cubic GaN, neutral V_Ga, 32-atom cell | PBE+D3(BJ) | net spin magnetisation per cell 3 μB | maximum local spin moment 0.227 μB
Cu, (111) film, about 8 Å thick | LDA | workfunction 5.15 eV
rutile CrO2(001) slab, 7.2 Å film | WC | electronic DOS in a window of about ±0.2 eV centered on the Fermi energy 0.141 states/eV per atom | spin polarization near EF 94.56 % | maximum local spin moment 2.618 μB
1T-SnS2, sheet, 5 layers | PBE+D3(BJ) | ionization potential 6.60 eV; vs measured: SnS2 (P-3m1): ionisation energy 6.54 eV
Ga5Al3Se8 in P3m1, Ge substituting for Al (site 3 of 3), 1 in 9 | PBE+D3(BJ) | energy of substitution 1.74 eV
SrHfO3 in Cmcm, N_O (site 3 of 3), 4.17% N | PBEsol | net spin magnetisation per cell 1 μB | maximum local spin moment 0.472 μB
TiO2(001) slab in Pnma, 18.0 Å film | PBE (remark: doubtful: it includes the strain energy of another functional's geometry) | surface energy γ 0.65 J/m^2; vs measured: TiO2 (rutile, P42/mnm): mean surface energy 2.2 J/m² (anhydrous surface)
ScIn3Si4O14 in C2 | PBEsol | mean interatomic distance between indium and its 6 nearest neighbouring atoms 2.174 Å | mean interatomic distance between scandium and its 6 nearest neighbouring atoms 2.123 Å
sillimanite (Al2SiO5) | r²SCAN | calculated largest Eg near the Fermi energy 5.964 eV | calculated E_LUMO − E_HOMO 5.964 eV; vs measured: band gap 9.1 eV (single crystal, XPS valence edge plus core-level electron energy loss onset)
beta-Y2Si2O7 in C2/m, (110) surface, 5.4 Å film | vdW-DF-cx | EA 2.19 eV
Sb2Te3 in R-3m, sheet, 2 layers | LDA | ionization potential 4.94 eV
ordered Ga0.5Al0.5N(110) slab in P4/mmm, 6.2 Å film | rSCAN | ionization potential 4.47 eV
YScF6 in Fm-3m, Zr substituting for Y, 1 in 4 | revPBE (remark: doubtful: it includes the strain energy of another functional's geometry) | energy of substitution 3.31 eV
Si2N2O in Cmc21, neutral Li interstitial, 30-atom cell, from the pure elements | BLYP+D3(BJ) (remark: doubtful: it includes the strain energy of another functional's geometry) | formation energy E_f 1.42 eV
HfSn3O8 in C2 | PBE | enthalpy of formation -1.80 eV atom⁻¹
Ga-I(001) slab, 13.4 Å film | PBE (remark: doubtful) | electronic DOS in a window of about ±0.2 eV centered on the Fermi energy 0.216 states/eV per atom